First-principles data

Calculations on CdMn<sub>3</sub>Te<sub>4</sub> (P-43m) with r2SCAN+rVV10 yield a highest magnetic moment on any atom of 4.38 μ_B, a magnetization of 0.00 T and a min(E<sub>non</sub>-FM) − E<sub>FM</sub> of -78 meV per magnetic atom.
With DFT (PBEsol), we obtain for CoGa (P213) (remark: the magnetic order is undecided) a highest magnetic moment on any atom of 0.38 μ_B, a magnetization of 0.17 T, an abs((N_↑ − N_↓)/(N_↑ + N_↓)) at E<sub>F</sub> of 19 % and a min(E<sub>non</sub>-FM) − E<sub>FM</sub> of 0.0 meV per magnetic atom.
Calculations on CaCoZr<sub>2</sub>O<sub>6</sub> (R-3) with DFT (r2SCAN) (remark: the magnetic order is undecided) yield a highest magnetic moment on any atom of 2.57 μ_B, a magnetization of 0.28 T and a min(E<sub>non</sub>-FM) − E<sub>FM</sub> of 0.0 meV per magnetic atom.
Calculations on Pb<sub>2</sub>CrO<sub>4</sub> (P4<sub>2</sub>/mbc) with DFT (r2SCAN) yield a highest magnetic moment on any atom of 1.89 μ_B, a magnetization of 0.21 T and a min(E<sub>non</sub>-FM) − E<sub>FM</sub> of 25 meV per magnetic atom.
With DFT (r2SCAN), we obtain for Fe<sub>6</sub>BAs<sub>2</sub> (P-62m) (remark: the magnetic order is undecided) a highest magnetic moment on any atom of 2.64 μ_B, a magnetization of 1.58 T, an abs((N_↑ − N_↓)/(N_↑ + N_↓)) at E<sub>F</sub> of 29 % and a min(E<sub>non</sub>-FM) − E<sub>FM</sub> of 4 meV per magnetic atom.
Calculations on Ti<sub>2</sub>CdSb<sub>3</sub> (P-4m2) with DFT (r2SCAN) yield a highest magnetic moment on any atom of 0.44 μ_B, a magnetization of 0.00 T, an abs((N_↑ − N_↓)/(N_↑ + N_↓)) at E<sub>F</sub> of 0.00 % and a min(E<sub>non</sub>-FM) − E<sub>FM</sub> of -5.2 meV per magnetic atom.
With DFT (r2SCAN), we obtain for Hf<sub>2</sub>VCrSi<sub>2</sub> (P-4m2) a highest magnetic moment on any atom of 2.20 μ_B, a magnetization of 0.00 T and an abs((N_↑ − N_↓)/(N_↑ + N_↓)) at E<sub>F</sub> of 0.00 %.
Calculations on BaPd<sub>7</sub>ClF<sub>15</sub> (Pm) with r2SCAN0 yield a highest magnetic moment on any atom of 1.50 μ_B, a magnetization of 0.06 T and a min(E<sub>non</sub>-FM) − E<sub>FM</sub> of -53 meV per magnetic atom.
Calculations on MnSn<sub>3</sub>O<sub>8</sub> (P2/c) with r2SCAN+rVV10 yield a highest magnetic moment on any atom of 2.46 μ_B, a magnetization of 0.00 T and a min(E<sub>non</sub>-FM) − E<sub>FM</sub> of -5 meV per magnetic atom.
Calculations on Ca<sub>3</sub>La<sub>3</sub>Os<sub>2</sub>O<sub>12</sub> (P1) with DFT (r2SCAN) yield a highest magnetic moment on any atom of 1.35 μ_B, a magnetization of 0.00 T and a min(E<sub>non</sub>-FM) − E<sub>FM</sub> of -5 meV per magnetic atom.
With DFT (r2SCAN), we obtain for KSc<sub>9</sub>Zr<sub>4</sub>O<sub>2</sub> (P-6m2) (remark: the magnetic order is undecided) a highest magnetic moment on any atom of 0.49 μ_B, a magnetization of 0.18 T, an abs((N_↑ − N_↓)/(N_↑ + N_↓)) at E<sub>F</sub> of 0.00 % and a min(E<sub>non</sub>-FM) − E<sub>FM</sub> of 0.0 meV per magnetic atom.
Calculations on MnAs<sub>2</sub>O<sub>6</sub> (P-31m) with DFT (r2SCAN) yield a highest magnetic moment on any atom of 4.30 μ_B, a magnetization of 0.00 T and a min(E<sub>non</sub>-FM) − E<sub>FM</sub> of -8 meV per magnetic atom.
Calculations on ordered Rb0.5K0.5Ti2W5Bi (P4/nmm, No. 129) with r2SCAN+rVV10 (remark: the magnetic order is undecided) yield a highest magnetic moment on any atom of 1.48 μ_B and an abs((N_↑ − N_↓)/(N_↑ + N_↓)) at E<sub>F</sub> of 9 %.
Calculations on Na<sub>3</sub>Li<sub>3</sub>Nb<sub>2</sub>F<sub>12</sub> (Ia-3d) with DFT (r2SCAN) (remark: the magnetic order is undecided) yield a highest magnetic moment on any atom of 1.03 μ_B, a magnetization of 0.00 T and a min(E<sub>non</sub>-FM) − E<sub>FM</sub> of 0.0 meV per magnetic atom.
Calculations on Mn<sub>10</sub>AlSi<sub>9</sub>N<sub>20</sub> (I-4) with DFT (r2SCAN) yield a highest magnetic moment on any atom of 3.77 μ_B, a magnetization of 0.01 T, an abs((N_↑ − N_↓)/(N_↑ + N_↓)) at E<sub>F</sub> of 12 % and a min(E<sub>non</sub>-FM) − E<sub>FM</sub> of -330 meV per magnetic atom.
With r2SCAN+U, we obtain for ZnFeCr<sub>4</sub>O<sub>8</sub> (F222) (remark: the magnetic order is undecided) a highest magnetic moment on any atom of 3.32 μ_B and a magnetization of 0.00 T.
Experiment gives CaFeO3 (Pnma) an ordered moment of 3.5 μB (for Fe, the larger of two Fe moments, in a spiral model, at 15 K, by neutron diffraction, on a powder). Calculations on CaFeO3 (Pnma) with r2SCAN+U yield a highest magnetic moment on any atom of 3.65 μ_B, a magnetization of 0.87 T, an abs((N_↑ − N_↓)/(N_↑ + N_↓)) at E<sub>F</sub> of 100 % and a min(E<sub>non</sub>-FM) − E<sub>FM</sub> of 14 meV per magnetic atom.
With DFT (r2SCAN), we obtain for Cu6Fe2SnS8 (P-4m2) a highest magnetic moment on any atom of 3.15 μ_B, a magnetization of 0.00 T and a min(E<sub>non</sub>-FM) − E<sub>FM</sub> of -214 meV per magnetic atom.
Calculations on RbNa<sub>11</sub>Rh<sub>6</sub>F<sub>36</sub> (P3) with DFT (r2SCAN) (remark: the magnetic order is undecided) yield a highest magnetic moment on any atom of 0.58 μ_B, a magnetization of 0.00 T and a min(E<sub>non</sub>-FM) − E<sub>FM</sub> of -1 meV per magnetic atom.
Calculations on Co10AlB3 (Fm-3m) with DFT (r2SCAN) yield a highest magnetic moment on any atom of 1.73 μ_B, a magnetization of 1.06 T, an abs((N_↑ − N_↓)/(N_↑ + N_↓)) at E<sub>F</sub> of 68 % and a min(E<sub>non</sub>-FM) − E<sub>FM</sub> of 65 meV per magnetic atom.
Experimentally, Fe0.625Ni0.375 (alloy) has a saturation moment per atom of 1.914 μB (2 K, mean moment, mainly fcc). With DFT (r2SCAN), we obtain for Fe5Ni3 (P4/mmm) a highest magnetic moment on any atom of 2.97 μ_B, a magnetization of 2.01 T, an abs((N_↑ − N_↓)/(N_↑ + N_↓)) at E<sub>F</sub> of 62 % and a min(E<sub>non</sub>-FM) − E<sub>FM</sub> of 21 meV per magnetic atom.
With r2SCAN+U+rVV10, we obtain for Co<sub>4</sub>Mn<sub>9</sub>O<sub>26</sub> (C2/c) a highest magnetic moment on any atom of 2.68 μ_B, a magnetization of 0.75 T and a min(E<sub>non</sub>-FM) − E<sub>FM</sub> of -2 meV per magnetic atom.
With hybrid DFT (HSE06), we obtain for LiSr<sub>2</sub>IrO<sub>6</sub> (I4/m) a highest magnetic moment on any atom of 0.76 μ_B, a magnetization of 0.00 T and a min(E<sub>non</sub>-FM) − E<sub>FM</sub> of -17 meV per magnetic atom.
Calculations on Ba<sub>2</sub>Gd<sub>5</sub>Sb<sub>3</sub>Te<sub>4</sub> (P3m1) with DFT (r2SCAN) (remark: the magnetic order is undecided) yield a highest magnetic moment on any atom of 7.36 μ_B, a magnetization of 0.19 T, an abs((N_↑ − N_↓)/(N_↑ + N_↓)) at E<sub>F</sub> of 6 % and a min(E<sub>non</sub>-FM) − E<sub>FM</sub> of -11 meV per magnetic atom.